Simulation summary

| Formula | Symmetry | System | Functional | Remark | Result | experiment |
|---|---|---|---|---|---|---|
| ZrWSe2Te2 | P2/m | - | r2SCAN+rVV10 | - | N(E) within ~0.2 eV of E_F 0.513 states/eV per atom | - |
| TaNbN | P3m1 | +1% strain applied along the [0001] axis | PBE | - | N(E) within ~0.2 eV of E_F 0.412 states/eV per atom; average electron speed at the Fermi level 6.096 10⁵ m/s; E_strained − E_unstrained 1.137 meV atom⁻¹; stress along the uniaxial loading direction (positive for tension) 2.658 GPa | - |
| SrFe2O3 | Cmmm | - | PBEsol | - | N(E) within ~0.2 eV of E_F 0.756 states/eV per atom; DOS spin polarization near E_F -64.80 % | - |
| elemental iron | Fm-3m | - | PBEsol | doubtful | N(E) within ~0.2 eV of E_F 1.599 states/eV per atom; average electron speed at the Fermi level 3.787 10⁵ m/s; shear modulus (VRH average) 196.4 GPa; modulus of elasticity (Hill average) 489.9 GPa; C11 480.9 GPa; C12 244.2 GPa | Fe (Im-3m): shear modulus = 81.4 GPa (293 K); Fe (α, Im-3m): Young's modulus = 200 GPa |
| Nb4CN3 | Cmmm | [001]–[010] shear strain: +1.12% | r2SCAN+rVV10 | - | N(E) within ~0.2 eV of E_F 0.377 states/eV per atom | - |
| Ag2MnSiO4 | P-3m1 | - | PBE+U | - | N(E) within ~0.2 eV of E_F 0.171 states/eV per atom; DOS spin polarization near E_F 59.05 %; maximum spin magnetic moment on a single atom 3.285 μ_B | - |
| CdCuO2 | P3m1 | - | PBEsol | - | N(E) within ~0.2 eV of E_F 0.622 states/eV per atom; DOS spin polarization near E_F -30.58 %; maximum spin magnetic moment on a single atom 0.464 μ_B | - |
| Sr2Hg4CdTl | R-3m | - | LAK | - | N(E) within ~0.2 eV of E_F 0.427 states/eV per atom | - |
| Ti2RhAl | P4/mmm | - | PBE | - | N(E) within ~0.2 eV of E_F 1.101 states/eV per atom; average electron speed at the Fermi level 2.824 10⁵ m/s; Drude plasma energy ħω_p averaged over directions 4.237 eV; ħω_p,ab 4.525 eV; c-axis Drude plasma frequency 3.591 eV; direction-averaged resistivity scaling figure of merit (ρ_0λ) 9.009 10⁻¹⁶ Ω m² | - |
| ordered MoAs0.5P0.5 | P-6m2 | lattice parameters set to Ta2AsP values | PBEsol | - | N(E) within ~0.2 eV of E_F 0.489 states/eV per atom; average electron speed at the Fermi level 5.231 10⁵ m/s; Drude plasma energy ħω_p averaged over directions 4.932 eV; ħω_p,ab 4.541 eV; c-axis Drude plasma frequency 5.632 eV; direction-averaged resistivity scaling figure of merit (ρ_0λ) 11.77 10⁻¹⁶ Ω m² | - |
| ordered CoGe0.5Si0.5 | P4/mmm | at a pressure of 8 GPa | LDA | - | N(E) within ~0.2 eV of E_F 0.700 states/eV per atom; average electron speed at the Fermi level 3.007 10⁵ m/s; DOS spin polarization near E_F 1.95 %; maximum spin magnetic moment on a single atom 0.344 μ_B | - |
| Mn3SnC | Pm-3m | - | PBEsol | - | N(E) within ~0.2 eV of E_F 0.752 states/eV per atom; DOS spin polarization near E_F -39.49 %; maximum spin magnetic moment on a single atom 1.055 μ_B | ordered moment = 2.4 μB (cubic antiperovskite, powder, for Mn, neutron diffraction) |
| Ge2C3 | R3m | (0001) plane strained biaxially by -3%, remaining dimensions unchanged | GFN1-xTB (tight binding) | - | N(E) within ~0.2 eV of E_F 0.173 states/eV per atom; E_strained − E_unstrained 29.89 meV atom⁻¹; mean in-plane stress σ_∥ (positive = tensile) -15.16 GPa | - |
| PtPdSi2 | Pmn21 | - | LDA | - | N(E) within ~0.2 eV of E_F 0.268 states/eV per atom | - |
| ordered Sn0.625Ge0.375 | Cm | +3% strain applied along the [010] axis | rSCAN | - | N(E) within ~0.2 eV of E_F 0.061 states/eV per atom | - |
| Se | Pm-3m | +1.2% biaxial strain in the (001) plane | PBEsol | - | N(E) within ~0.2 eV of E_F 0.484 states/eV per atom; average electron speed at the Fermi level 15.98 10⁵ m/s; mean in-plane stress σ_∥ (positive = tensile) 2.212 GPa | - |
| L12 Fe3Ni | - | lattice parameters set to Fe3Ga values | MS2 | - | N(E) within ~0.2 eV of E_F 1.059 states/eV per atom; average electron speed at the Fermi level 3.049 10⁵ m/s; DOS spin polarization near E_F -72.07 %; maximum spin magnetic moment on a single atom 2.733 μ_B | - |
| SrPd2As2 | I4/mmm | at a pressure of 8 GPa | TPSS | - | N(E) within ~0.2 eV of E_F 0.358 states/eV per atom | - |
| NbSiC2 | P63mc | - | PBE | - | N(E) within ~0.2 eV of E_F 0.439 states/eV per atom | - |
| Sr2NbTiO6 | P4/mmm | - | optB86b-vdW | - | N(E) within ~0.2 eV of E_F 0.194 states/eV per atom | - |
| Ag3Cu3Sn2 | Pm | uniaxially strained by +2% along [001], zero transverse strain | r2SCAN | - | N(E) within ~0.2 eV of E_F 0.251 states/eV per atom; E_strained − E_unstrained 1.975 meV atom⁻¹; stress along the uniaxial loading direction (positive for tension) 2.134 GPa | - |
| FeCoB2 | Pmn21 | - | PBE | - | N(E) within ~0.2 eV of E_F 0.607 states/eV per atom; DOS spin polarization near E_F -67.43 %; maximum spin magnetic moment on a single atom 1.168 μ_B | - |
| FeB-type TiSi | Pnma | - | LDA | - | N(E) within ~0.2 eV of E_F 0.319 states/eV per atom | - |
| ordered Ta0.5Nb0.5Co3 | P4/mmm | (001) plane strained biaxially by +1.6%, remaining dimensions unchanged | PBE | - | N(E) within ~0.2 eV of E_F 1.020 states/eV per atom | - |
| K2PbZnAs2 | P-6m2 | - | r2SCAN | doubtful | N(E) within ~0.2 eV of E_F 0.370 states/eV per atom | - |
| ordered Hf0.5Ti0.5Si2 | F222 | at a pressure of 2.5 GPa | vdW-DF2 | - | N(E) within ~0.2 eV of E_F 0.370 states/eV per atom | - |
| HfTaSi2 | Pmm2 | on the lattice of TiTaSi2 | r2SCAN | - | N(E) within ~0.2 eV of E_F 0.440 states/eV per atom; average electron speed at the Fermi level 6.533 10⁵ m/s | - |
| SnS | P63/mmc | - | WC | - | N(E) within ~0.2 eV of E_F 0.202 states/eV per atom; average electron speed at the Fermi level 6.494 10⁵ m/s | - |
| TaWRu6 | P4/mmm | - | LDA | - | N(E) within ~0.2 eV of E_F 1.041 states/eV per atom | - |
| ordered Hf0.5Ti0.5N | P-6m2 | - | PBE | - | N(E) within ~0.2 eV of E_F 0.268 states/eV per atom | - |
| MnFe | P-6m2 | - | r2SCAN | - | N(E) within ~0.2 eV of E_F 1.130 states/eV per atom; average electron speed at the Fermi level 3.524 10⁵ m/s | - |
| TiNiAl2 | Pmc21 | (100) plane strained biaxially by +3%, remaining dimensions unchanged | PBEsol | - | N(E) within ~0.2 eV of E_F 0.824 states/eV per atom; E_strained − E_unstrained 19.56 meV atom⁻¹; mean in-plane stress σ_∥ (positive = tensile) 7.543 GPa | - |